First-principles data

We ran PET-OMat-S (machine-learned potential) on Nb5Mn5Si6 [P31m] and found that its shear modulus (Hill average) is 82.77 GPa, its Young's modulus (Hill average) is 211.3 GPa, its elastic constant C11 is 274.8 GPa, its elastic constant C12 is 114.7 GPa, its elastic constant C13 is 86.00 GPa and its elastic constant C33 is 295.0 GPa. When InGaSe2 [P63mc] is calculated with PET-OMat-S+D3(BJ) (machine-learned potential), the shear modulus (Hill average) is 15.72 GPa, the Young's modulus (Hill average) is 40.13 GPa, the elastic constant C11 is 72.36 GPa, the elastic constant C12 is 24.53 GPa, the elastic constant C13 is 11.80 GPa and the elastic constant C33 is 42.08 GPa. When δ-TiH2 [Fm-3m] is calculated with PET-MAD-S 1.6 (machine-learned potential) (remark: doubtful: the cell is unstable against strain in DFT), the shear modulus (Hill average) is 24.88 GPa, the Young's modulus (Hill average) is 69.68 GPa, the elastic constant C11 is 133.7 GPa, the elastic constant C12 is 107.8 GPa, the elastic constant C44 is 38.47 GPa and the Poisson's ratio (Hill average) is 0.400. We ran MACE-MPA-0+D3(BJ) (machine-learned potential) on B6Sb5N [P31m] and found that its shear modulus (Hill average) is 46.79 GPa, its Young's modulus (Hill average) is 123.6 GPa, its elastic constant C11 is 174.8 GPa, its elastic constant C12 is 82.10 GPa, its elastic constant C13 is 76.35 GPa and its elastic constant C33 is 218.0 GPa. We ran SevenNet-0 (machine-learned potential) on AlIn3O6 [R3] and found that its shear modulus (Hill average) is 64.16 GPa, its Young's modulus (Hill average) is 169.8 GPa, its elastic constant C11 is 278.1 GPa, its elastic constant C12 is 141.5 GPa, its elastic constant C13 is 103.7 GPa and its elastic constant C33 is 212.4 GPa. We ran Buckingham (force field) on rutile TiO2 [P42/mnm] and found that its shear modulus (Hill average) is 116.5 GPa, its Young's modulus (Hill average) is 300.3 GPa and its energy relative to the C2/m structure is -154.3 meV/atom. As measured, TiO2 (P42/mnm) has a shear modulus of 111.6 GPa (Hill average of measured elastic constants) and a Young's modulus of 283 GPa (rutile, ceramic). When TaW4Nb3 [Cmmm] is calculated with PET-MAD-S 1.6 (machine-learned potential), the shear modulus (Hill average) is 70.21 GPa, the Young's modulus (Hill average) is 184.4 GPa, the Poisson's ratio (Hill average) is 0.314, the longitudinal speed of sound in a polycrystal is 4.208 km/s, the transverse speed of sound in a polycrystal is 2.193 km/s and the elastic Debye temperature is 284.2 K. When Ti4WN5 [Immm] is calculated with SevenNet-0 (machine-learned potential), the shear modulus (Hill average) is 101.2 GPa, the Young's modulus (Hill average) is 273.1 GPa, the Poisson's ratio (Hill average) is 0.349, the longitudinal speed of sound in a polycrystal is 7.571 km/s, the transverse speed of sound in a polycrystal is 3.646 km/s and the elastic Debye temperature is 571.9 K. We ran DFT-PBE on Cu2InScO4 [P-3m1] (keeping the Cu2InAlO4 lattice) and found that its shear modulus (Hill average) is 35.53 GPa, its Young's modulus (Hill average) is 100.4 GPa, its elastic constant C11 is 249.1 GPa, its elastic constant C12 is 119.3 GPa and its elastic constant C13 is 150.0 GPa. When HfNb2MoN4 [Cm] is calculated with PET-MAD-S 1.6 (machine-learned potential), the shear modulus (Hill average) is 170.8 GPa, the Young's modulus (Hill average) is 413.3 GPa, the Poisson's ratio (Hill average) is 0.210, the longitudinal speed of sound in a polycrystal is 6.804 km/s, the transverse speed of sound in a polycrystal is 4.124 km/s and the elastic Debye temperature is 616.4 K. We ran SevenNet-0 (machine-learned potential) on HfNbTi2O8 [Cmm2] and found that its shear modulus (Hill average) is 80.45 GPa, its Young's modulus (Hill average) is 212.8 GPa, its Poisson's ratio (Hill average) is 0.322, its longitudinal speed of sound in a polycrystal is 7.219 km/s, its transverse speed of sound in a polycrystal is 3.696 km/s and its elastic Debye temperature is 544.0 K. We ran DFT-PBE on In2GaAl3Sb6 [P3m1] and found that its shear modulus (Hill average) is 24.01 GPa, its Young's modulus (Hill average) is 60.73 GPa, its elastic constant C11 is 77.80 GPa, its elastic constant C12 is 29.93 GPa, its elastic constant C13 is 20.03 GPa and its elastic constant C33 is 91.46 GPa. When BaSrHf2O6 [P4/mmm] is calculated with DFT-PBE, the shear modulus (Hill average) is 98.54 GPa, the Young's modulus (Hill average) is 245.3 GPa, the elastic constant C11 is 328.4 GPa, the elastic constant C12 is 77.24 GPa and the elastic constant C13 is 75.33 GPa. When In4GaAlP6 [P3m1] is calculated with PET-MAD-S 1.6 (machine-learned potential), the shear modulus (Hill average) is 35.05 GPa, the Young's modulus (Hill average) is 89.97 GPa, the elastic constant C11 is 118.0 GPa, the elastic constant C12 is 50.86 GPa, the elastic constant C13 is 34.50 GPa and the elastic constant C33 is 148.0 GPa. When Ag3Bi2PSe6 [P-3m1] is calculated with PET-MAD-S 1.6 (machine-learned potential), the shear modulus (Hill average) is 21.61 GPa, the Young's modulus (Hill average) is 58.00 GPa, the elastic constant C11 is 99.26 GPa, the elastic constant C12 is 44.52 GPa, the elastic constant C13 is 47.53 GPa and the elastic constant C33 is 77.32 GPa. We ran SevenNet-l3i5 (machine-learned potential) on WSnS2Te2 [Imm2] (remark: doubtful: it relaxed to a cell whose proportions differ from the given one's by over 8%) and found that its shear modulus (Hill average) is 5.46 GPa, its Young's modulus (Hill average) is 14.22 GPa, its Poisson's ratio (Hill average) is 0.301, its longitudinal speed of sound in a polycrystal is 1.809 km/s, its transverse speed of sound in a polycrystal is 0.964 km/s and its elastic Debye temperature is 104.0 K.